HfTiSe2Te2, 2D sheet by HSE → calculated band gap 0.00 eV
Ga5AlN6 in P31m, -0.75% biaxial strain in the (0001) plane by HSE06@PBE → calculated band gap 3.39 eV
Au2In in I4/mmm by LAK → calculated band gap 0.00 eV
PtRu2GaAl2 in Cmmm by PBE+SOC → calculated band gap 0.00 eV
alpha-MnSO4, +1.5% biaxial strain in the (100) plane by HSE03 → calculated band gap 4.70 eV
GaAlN2 in P3m1 by HSE06@PBE → calculated band gap 3.99 eV
PbHfO3 in Pm-3m, on the lattice of PbTiO3 by r²SCAN → calculated band gap 2.96 eV [experiment: unstrained PbHfO3 (perovskite, Pbam): band gap = 3.4 eV (optical measurement)]
Sn2Si4C5Ge in Cm by r²SCAN → calculated band gap 0.20 eV
SnSiGe2 in P3m1, -3% uniaxial strain along [11-20] by GGA-PBE → calculated band gap 0.00 eV
CaSrZr2O6 in P4/mmm by GGA-PBEsol → calculated band gap 3.30 eV
Ge2SbAlTe5 in P3m1 by HSEsol → calculated band gap 0.29 eV
Hf2TiSiO8 in I-4m2 by HSE → calculated band gap 5.54 eV
CuAu-ordered InGaP2 in P-4m2 by GW (G₀W₀@PBE) → calculated band gap 1.69 eV [experiment: InGaP2 (phase not stated): band gap = 1.8 eV]
TaNb3P4 in Imm2 by DFT-LDA → calculated band gap 0.00 eV
In2GaAlO6 in P-6m2, -1.5% biaxial strain in the (0001) plane by GW (G₀W₀@PBE) → calculated band gap 3.26 eV
AuAg2CuIn in R3m by DFT-LDA → calculated band gap 0.00 eV